Simulation summary

compound  symmetry  functional  result  measured
GdPaO4  I41/amd  r2SCAN  atomic volume 13.2 Å3/atom  -
Li₂CoW₂O₈  P1̄  r2SCAN+U  theoretical lowest direct bandgap 3.29 eV  optical gap 2.69 eV (powder, UV-visible spectroscopy)
HfRhSi  Pnma  r2SCAN  net magnetization 0.00 μB/atom  -
MnFeO(AsO₄)  C2/c  r2SCAN  formation energy from the elements -1.61 eV/atom  -
βII-Li₂MnSiO₄  -  r2SCAN+U  atomic volume 10.5 Å3/atom  volume 10.52 Å³/atom (295 K, diffraction)
LaGdNi₂  Amm2  r2SCAN  atomic volume 21.4 Å3/atom  -
ZrBe2  Fd-3m  r2SCAN  max. atomic moment 0.57 μ_B; μ0M 0.31 T; magnitude of the spin polarisation of the Fermi-level density of states 7 %; energy of the lowest non-ferromagnetic order relative to the ferromagnetic state 15.3 meV per magnetic atom  -
BaRh₃O₆  Cmcm  PBEsol, quasi-harmonic to first order  average linear thermal expansion coefficient at 300 K (PBEsol) 6.0 ×10⁻⁶ K⁻¹; mean linear CTE (300–1000 K, PBEsol) 7.0 ×10⁻⁶ K⁻¹; mode-averaged Grüneisen parameter at 300 K calculated with the PBEsol functional 0.77  -